Computed values

| formula | symmetry | case | method | remark | result | observed |
|---|---|---|---|---|---|---|
| TiMnO2F2 | Pmmm | - | r²SCAN+U | - | net spin moment 0.0 μB/atom | - |
| AlRaGeH | P3m1 | - | r²SCANh | - | calculated Eg^dir 1.72 eV; calculated density 5.94 g/cm³ | - |
| Ni2In3 | P-3m1 | - | the RPA on formation and cohesion (on PBEsol's orbitals) | from fcc In | formation energy in the random phase approximation -0.22 eV atom⁻¹ | formation enthalpy = -104 kJ/mol (at 298 K) |
| ZnS2O7 | C2 | - | DFT (PBE) | - | formation enthalpy -1.2 eV atom⁻¹ | - |
| SrTiF6 (strontium hexafluorotitanate) | Fm-3m | - | r²SCAN0 | - | net spin moment 0.0 μB/atom | - |
| Au2ZrSc | Pm | - | r2SCAN meta-GGA | - | formation enthalpy -0.7 eV atom⁻¹ | - |
| SnBeCs2 | Cmcm | no spin | r2SCAN meta-GGA | - | calculated density 3.95 g/cm³; atomization energy per atom 2.14 eV atom⁻¹ | - |
| CrNi6Si | P4/mmm | - | r2SCAN meta-GGA | - | net spin moment 0.0 μB/atom | - |
| MgCa2P2 | Pnma | - | G0W0 with the Wannier-Mott model (from r²SCAN) | - | lowest G₀W₀-BSE excitation energy at Q = 0 2.55 eV | - |
| GaFe4N5 | I-4 | - | r2SCAN meta-GGA | - | largest local moment 3.23 μB; magnetisation μ0M 0.00 T; FM stabilisation energy against the most favourable competing order -532.8 meV per magnetic atom | - |
| Co9Pr2B6 | R-3m | - | DFT (PBE) | 4f moments left out | net spin moment 0.0 μB/atom | - |
| As2O3 (arsenic(III) oxide) | R3m | - | r²SCAN+rVV10 | - | net spin moment 0.0 μB/atom | - |
| Ga4Ba3O9 | C2 | temperature: 1200 | PET-MAD | - | mean CLTE, 300 K to 1200 K (MD, universal potential) 8.7 10⁻⁶/K | - |
| CdO | F-43m | - | r²SCAN+rVV10 | - | shear modulus 13 GPa; elastic modulus (E) 38 GPa | - |
| Pt6Rb7Sb4 | R-3m | - | r2SCAN meta-GGA | - | net spin moment 0.0 μB/atom | - |
| CCTO (calcium copper titanate) | - | - | r2SCAN meta-GGA | - | calculated density 5.06 g/cm³; ΔE vs. competing phases 11 meV per atom; atomization energy per atom 5.91 eV atom⁻¹ | - |
| Ni2BO3F | Pna2_1 | - | r²SCAN+U | the magnetic order is undecided | largest local moment 1.72 μB; magnetisation μ0M 0.00 T; FM stabilisation energy against the most favourable competing order -6 meV per magnetic atom | - |
| U3ThCs2O12 | Fmmm | - | r2SCAN meta-GGA | - | calculated density 7.22 g/cm³; atomization energy per atom 6.37 eV atom⁻¹ | - |
| LiCoGa2 | Fm-3m | - | r2SCAN meta-GGA | - | formation enthalpy -0.2 eV atom⁻¹ | - |
| In2BaCl6 | P-6c2 | - | r2SCAN meta-GGA | - | net spin moment 0.0 μB/atom | - |
| Hf4CoP | P321 | - | r2SCAN meta-GGA | - | atomic volume 18 Å³ per atom | - |
| YCo2Ga | Pmma | - | r2SCAN meta-GGA | - | calculated density 6.96 g/cm³; ΔE vs. competing phases 38 meV per atom; atomization energy per atom 4.45 eV atom⁻¹; DOS at the Fermi level 0.62 per eV per atom | - |
| B4 magnesium selenide | - | - | HSE06 hybrid DFT | - | calculated electronic band gap 3.6 eV | MgSe (zinc blende, F-43m): band gap = 4.05 eV (300 K) |
| Cu2S (copper(I) sulfide) | C2/c | - | r2SCAN meta-GGA | - | formation enthalpy -0.2 eV atom⁻¹ | Cu2S (P21/c): formation enthalpy = -19 kcal/mol, or -0.275 eV/atom (crystalline, from alpha sulfur) |
| ThRb2Cl6 | P-3m1 | - | r²SCAN0 | - | calculated Eg^dir 7.41 eV; calculated density 3.55 g/cm³; ΔE vs. competing phases 34 meV per atom | - |
| Ti3Eu4O10 | I4/mmm | - | DFT (PBE) | - | atomic volume 13 Å³ per atom | - |
| Na8Se3S | Pm-3m | - | HSE06 hybrid DFT | - | calculated electronic band gap 3.1 eV | - |
| Zr2Si | Pnma | no spin | r2SCAN meta-GGA | - | calculated density 5.87 g/cm³; atomization energy per atom 6.05 eV atom⁻¹; DOS at the Fermi level 0.869 per eV per atom | Zr2Si (C16, I4/mcm): density = 6 g/cm³ |
| NbFeI6 | C2 | - | r²SCAN+U+rVV10 | - | calculated density 5.23 g/cm³ | - |
| SnFeF5 | P2_1 | - | DFT (PBE) | - | calculated density 3.62 g/cm³; ΔE vs. competing phases 1 meV per atom; atomization energy per atom 4.21 eV atom⁻¹ | - |
| MoWO6 | P2_1/c | - | r2SCAN meta-GGA | - | formation enthalpy -2.2 eV atom⁻¹ | - |
| Co2VGe | Fm-3m | - | r2SCAN meta-GGA | - | calculated density 8.55 g/cm³; atomization energy per atom 4.74 eV atom⁻¹; DOS at the Fermi level 0.729 per eV per atom | - |